Simulation summary

CHGNet 0.3.0 (machine-learned potential) run on Au (I4/mmm) finished: mean atomic volume = 18.2 Å^3/atom; vs expt.: Au (Fm-3m): volume 16.96 Å³/atom (diffraction)
hybrid DFT (HSE06) run on Pt₇Cu (Fm3̄m), uniaxial [111] strain of -1% finished: computed bandgap = 0.00 eV
DFT (PBEsol) run on SrAuAg (C2/m) finished: ΔE_f = -0.50 eV/atom
PET-OMat-S (machine-learned potential) run on YSc2Si4 (Immm) finished: bulk modulus B_0 = 98 GPa
PET-OMat-S (machine-learned potential) run on Ti₅In₂N₃ (R3̄m) finished: ΔE_f = -1.24 eV/atom
MACE-MPA-0 (machine-learned potential) run on RhCd3Cu4 (I4/mmm) finished: lowest Γ-point phonon frequency excluding acoustic modes (imaginary reported as negative) = 66.95 cm⁻¹
DFT (r2SCAN) run on Sr2PtCd3Ga4 (P-4m2) finished: density ρ = 7.229 g/cc, nearest-neighbor distance averaged over all atoms = 2.822 angstrom, cell parameter a = 4.527 angstrom, lattice parameter c = 11.05 angstrom, average distance from the Cd site to the atoms in its nearest-neighbour shell = 2.694 angstrom
DFT (PBEsol) run on Rh₅GaAs (P4/mmm) finished: ΔE_f = -0.26 eV/atom
DFT-LDA run on Ge₃ZnS₃Se (R3m) (remark: doubtful: it includes the strain energy of another functional's geometry) finished: ΔE_f = -0.44 eV/atom
MACE-MPA-0 (machine-learned potential) run on BaMgBiTaO₆ (F4̄3m) (remark: without LO-TO splitting) finished: ω_max(Γ) = 786 cm⁻¹
SOGGA run on ScCoC₂ (P4/nmm) finished: ΔE_f = -0.40 eV/atom
PBE+U run on BiSbCrO5 (P-1) finished: mean atomic volume = 14.3 Å^3/atom
DFT (PBEsol) run on Cu₃Ag (Pmmn) finished: electronic density of states near the Fermi level (within about 0.2 eV) = 0.330 states/eV per atom, G_VRH = 39.75 GPa, VRH Young's modulus = 109.6 GPa, ν (Hill average) = 0.378, longitudinal sound velocity v_l (polycrystalline) = 4.566 km/s, transverse acoustic velocity v_T in polycrystalline form = 2.020 km/s
DFT (PBEsol) run on Ta3Ru (P4/mmm), +1.5% biaxial strain in the (001) plane, other dimensions held finished: computed bandgap = 0.00 eV
PET-OMat-S (machine-learned potential) run on Zr₃Ti₂Si₃ (Cmcm), (100) in-plane biaxial strain of +0.5% finished: mean atomic volume = 18.1 Å^3/atom
PET-OMat-S+D3(BJ) (machine-learned potential) run on C₂H₇ClN₄O₅ (P2₁/c), at p = 6 GPa (remark: without LO-TO splitting) finished: ω_max(Γ) = 3578 cm⁻¹
optPBE-vdW run on Mo₄Cu₃Ni₃ (P3m1) finished: electronic density of states near the Fermi level (within about 0.2 eV) = 0.852 states/eV per atom
PET-OMat-S (machine-learned potential) run on Sc₆ZnTe₂ (P6̄2m) finished: bulk modulus B_0 = 69 GPa
DFT (PBEsol) run on Ce₅P₄S (Immm) finished: longitudinal sound velocity v_l (polycrystalline) = 5.003 km/s, transverse acoustic velocity v_T in polycrystalline form = 2.964 km/s, θ_D from the mean sound velocity = 343.2 K
DFT (PBEsol) run on rhombohedral perovskite LaAlO₃ (remark: doubtful: the cell is unstable against strain in DFT) finished: bulk modulus B_0 = 199 GPa; vs expt.: bulk modulus 190 GPa
revTPSS run on tetragonal CsSnBr₃, (001) in-plane biaxial strain of -1.5% finished: computed bandgap = 0.69 eV
PBEsol+D4 run on Al₃Te₂Se₂ (C2/m), (100) in-plane biaxial strain of +1.5% finished: mean atomic volume = 22.7 Å^3/atom
EAM (force field) run on Co₃Cu (Pmmn) finished: bulk modulus B_0 = 172 GPa
r2SCAN+rVV10 run on Zr₄NiPd₃Sb₄ (Fmm2) finished: density ρ = 7.648 g/cc, nearest-neighbor distance averaged over all atoms = 2.685 angstrom, cell parameter a = 6.292 angstrom, lattice parameter b = 8.489 angstrom, lattice parameter c = 20.00 angstrom, average distance from the Sb site to the atoms in its nearest-neighbour shell = 2.710 angstrom
DFT (PBEsol) run on SrIr3In2 (P6/mmm) finished: electronic density of states near the Fermi level (within about 0.2 eV) = 0.636 states/eV per atom
MACE-MPA-0 (machine-learned potential) run on TiTaO₄ (P2/c) (remark: without LO-TO splitting) finished: ω_max(Γ) = 610 cm⁻¹
PET-OMat-S (machine-learned potential) run on FeZrF6 (P4/mmm), P4/mmm order with 33% unlike pairs finished: energy relative to the Fm3̄m ordering = 221.9 meV/atom
GFN1-xTB (tight binding) run on anti-CdI2-type Ti₂O, uniaxial strain ∥ [11̄00]: -3%, transverse dimensions constant finished: computed bandgap = 0.00 eV
hybrid DFT (HSE06) run on Sn₅GeSe₆ (C2/m) finished: computed bandgap = 0.00 eV
DFT-LDA run on CrPS₄, two-dimensional (2D) nanosheet finished: magnetic moment = 0.50 μB per atom
DFT (r2SCAN) run on TiW₂CrN₄ (P3m1), (0001) in-plane biaxial strain of -1.2% finished: mean atomic volume = 9.4 Å^3/atom
DFT (r2SCAN) run on Sc₂Ga₃ (Immm) finished: mean atomic volume = 18.7 Å^3/atom